First-principles data

According to MACE-MPA-0 (machine-learned potential), a (11-20) slab of IrCo4Ni3 [P3m1, #156] (d_slab = 5.1 Å) has an E_surf of 2.4 J/m2. According to r2SCAN, a (110) slab of KIn2ClBr2 [I4/mmm, #139] (d_slab = 12.9 Å) has an E_surf of 0.0 J/m2. According to HSE06, a (010) slab of Pb4SnSe2Te3 [C2/m, #12] (d_slab = 4.4 Å) (remark: doubtful: it includes the strain energy of another functional's geometry) has an E_surf of 0.2 J/m2. At the LDA level, a (110) slab of HfZr3NbN5 [I4mm, #107] (d_slab = 9.0 Å) (remark: doubtful: it includes the strain energy of another functional's geometry) shows an E_surf of 1.9 J/m2. At the HSE06 level, a (010) slab of Hf6CN5 [Cmmm, #65] (d_slab = 20.4 Å) (remark: doubtful: it includes the strain energy of another functional's geometry) shows an E_surf of 1.4 J/m2. At the r2SCAN+D3(BJ)-ATM+SOC level, a (001) slab of Y2Zr2N3 [C2/m, #12] (d_slab = 16.6 Å) (remark: doubtful: it includes the strain energy of another functional's geometry) shows an E_surf of 2.0 J/m2. According to r2SCAN+SOC, a (100) slab of TiRu4Ge3 [I4/mmm, #139] (d_slab = 8.5 Å) (remark: doubtful: it includes the strain energy of another functional's geometry) has an E_surf of 1.6 J/m2. According to EAM (force field), a (111) slab of body-centered cubic elemental sodium (d_slab = 4.8 Å) has an E_surf of 0.2 J/m2. As measured, Na (Im-3m) has a mean surface energy of 0.234 J/m² (estimated from the liquid's surface energy at the melting point). According to MEAM (force field), the (010) surface of Pd2Ni [Immm] (9.2 Å film) has an E_surf of 1.7 J/m2. At the MACE-MPA-0 (machine-learned potential) level, the (11-20) surface of FeCo2Ni4 [R3m] (6.1 Å film) shows an E_surf of 2.5 J/m2. According to PET-OMat-S (machine-learned potential), a (100) slab of ferrous selenate [Pmn21, #31] (d_slab = 11.9 Å) (remark: not the ground state) has an E_surf of 0.3 J/m2. At the PBEsol level, a (110) slab of Ta2VW3 [P4/mmm, #123] (d_slab = 4.5 Å) shows an E_surf of 3.1 J/m2. At the r2SCAN level, a (11-20) slab of RbGdO2 [R-3m, #166] (d_slab = 7.0 Å) shows an E_surf of 1.0 J/m2. According to r2SCAN, a (010) slab of ordered Sc0.2In0.8N [Cm, #8] (d_slab = 5.3 Å) has an E_surf of 1.6 J/m2. According to HSE12s, the (001) surface of Ta3Mo [P4/nmm] (13.0 Å film) (remark: doubtful: it includes the strain energy of another functional's geometry) has an E_surf of 2.8 J/m2. According to r2SCAN, a (100) slab of Rb2PdP2 [Cmcm, #63] (d_slab = 6.5 Å) has an E_surf of 0.2 J/m2.